r²SCAN run on LaFe3B4O12 (R32), +1.5% biaxial strain in the (0001) plane (remark: not the ground state) finished: unit-cell edge length a = 9.793 Å, unit-cell edge length c = 7.508 Å, crystallographic density D_x = 4.327 g/cm3, average distance from each atom to its closest neighbor = 1.524 Å, d_min(B–first shell) = 1.377 Å, maximum first-shell bond length around boron = 1.392 Å [measured: unstrained LaFe3B4O12 (R32): a = 9.592, c = 7.597 Å (diffraction)]
GGA-PBE run on 3C-SiC, -1.5% biaxial strain in the (111) plane finished: unit-cell edge length a = 4.339 Å, crystallographic density D_x = 3.261 g/cm3, average distance from each atom to its closest neighbor = 1.874 Å, d_min(C–first shell) = 1.874 Å, maximum first-shell bond length around carbon = 1.892 Å, strain component in the direction normal to (111) = 0.307 % [measured: unstrained SiC (β (sphalerite), F-43m): a = 4.348 Å (298 K); unstrained SiC (β, F-43m): density = 3.22 g/cm³ (X-ray density)]
r²SCAN run on Pb₂TiHfO₆ (#123), at 8 GPa finished: unit-cell edge length a = 3.995 Å, unit-cell edge length c = 7.915 Å, crystallographic density D_x = 9.684 g/cm3, average distance from each atom to its closest neighbor = 2.119 Å, d_min(O–first shell) = 1.899 Å, maximum first-shell bond length around oxygen = 2.059 Å
GGA-PBEsol run on SnGeSi₄O₁₂ (#5) finished: unit-cell edge length a = 8.880 Å, length of lattice vector b = 4.904 Å, unit-cell edge length c = 11.23 Å, crystallographic density D_x = 3.366 g/cm3, average distance from each atom to its closest neighbor = 1.652 Å, β (conventional cell) = 90.57 °
GGA-PBEsol run on hcp Re finished: unit-cell edge length a = 2.751 Å, unit-cell edge length c = 4.444 Å, crystallographic density D_x = 21.24 g/cm3, average distance from each atom to its closest neighbor = 2.731 Å [measured: a = 2.76, c = 4.458 Å (hexagonal), density = 21.02 g/cm³ (at STP)]
GGA-PBE run on InGaO3 (R-3), -1% biaxial strain in the (0001) plane finished: unit-cell edge length a = 5.245 Å, unit-cell edge length c = 14.42 Å, crystallographic density D_x = 6.745 g/cm3, average distance from each atom to its closest neighbor = 2.000 Å, d_min(O–first shell) = 1.969 Å, maximum first-shell bond length around oxygen = 2.301 Å
GGA-PBE run on Pb₄S₂SeTe (#10), -1% biaxial strain in the (001) plane finished: unit-cell edge length a = 7.517 Å, length of lattice vector b = 4.341 Å, unit-cell edge length c = 7.660 Å, crystallographic density D_x = 7.731 g/cm3, average distance from each atom to its closest neighbor = 3.039 Å, d_min(Pb–first shell) = 2.986 Å
GGA-PBE run on CuMnO₂ (#123), at 1.5 GPa finished: unit-cell edge length a = 2.907 Å, unit-cell edge length c = 4.902 Å, crystallographic density D_x = 6.033 g/cm3, average distance from each atom to its closest neighbor = 2.056 Å, d_min(Cu–first shell) = 2.056 Å, maximum first-shell bond length around copper = 2.056 Å [measured: CuMnO2 (crednerite, C2/m) at ambient pressure: density = 5.34 g/cm³]
GGA-PBE run on ordered Hf₀.₇₅Ti₀.₂₅W₂ (#160), +0.8% uniaxial strain along [0001] finished: unit-cell edge length a = 5.350 Å, unit-cell edge length c = 26.49 Å, crystallographic density D_x = 15.59 g/cm3, average distance from each atom to its closest neighbor = 2.831 Å, d_min(W–first shell) = 2.672 Å, maximum first-shell bond length around tungsten = 2.704 Å
GGA-PBEsol run on ordered Ta₁.₅Nb₁.₅Si (#155) finished: unit-cell edge length a = 7.166 Å, unit-cell edge length c = 8.775 Å, crystallographic density D_x = 11.21 g/cm3, average distance from each atom to its closest neighbor = 2.608 Å
PBE+U run on LiTlMn₄O₁₀ (#6) finished: unit-cell edge length a = 4.895 Å, length of lattice vector b = 3.616 Å, unit-cell edge length c = 11.52 Å, β (conventional cell) = 91.60 °
GGA-PBEsol run on Ni₃Sn₂Sb₂ (#8), +3% biaxial strain in the (001) plane finished: unit-cell edge length a = 12.48 Å, length of lattice vector b = 4.152 Å, unit-cell edge length c = 5.127 Å, crystallographic density D_x = 8.486 g/cm3, average distance from each atom to its closest neighbor = 2.592 Å, d_min(Ni–first shell) = 2.552 Å